DFT results

1. orthorhombic Mg2Co2Ga [Immm, orthorhombic]: PET-OMat-S (machine-learned potential) volume 15 Å³ per atom
2. Mg4Pd3Cd [R-3m]: r2SCAN meta-GGA volume 17 Å³ per atom
3. NiCu3Al [I4mm]: EAM (force field) (remark: doubtful: it relaxed to a cell whose proportions differ from the given one's by over 8%) volume 13 Å³ per atom
4. rhombohedral LiScSn2O6 [R3, rhombohedral]: DFT (PBEsol) volume 12 Å³ per atom
5. monoclinic Ti3Pt5 [P2/m, monoclinic]: r2SCAN meta-GGA volume 15 Å³ per atom [expt.: Ti3Pt5 (Ibam): volume = 15.21 Å³/atom (diffraction)]
6. orthorhombic Mn2ZrCSi [Cmcm, orthorhombic], spin-polarized, FM: DFT (PBEsol) volume 12 Å³ per atom
7. monoclinic PtPdNi6Si4 [Pm, monoclinic]: DFT (PBEsol) volume 12 Å³ per atom
8. Kr [P63/mmc], at 8 GPa: rev-vdW-DF2 volume 28 Å³ per atom
9. rhombohedral Pb2CGe [R3m, rhombohedral], uniaxial strain ∥ [0001]: +0.75%: PET-OMat-S (machine-learned potential) volume 26 Å³ per atom
10. tetragonal Zr4N5 [I4/m, tetragonal]: PET-OMAD-S (machine-learned potential) volume 13 Å³ per atom
11. C4H6I2N2Zn [Cmcm], at 1 GPa: DFT-LDA volume 14 Å³ per atom [expt.: C4H6I2N2Zn (Cmcm) at ambient pressure: volume = 17.37 Å³/atom (220 K, diffraction)]
12. triclinic WMo2 [P-1, triclinic], at 15 gigapascals: optPBE-vdW volume 15 Å³ per atom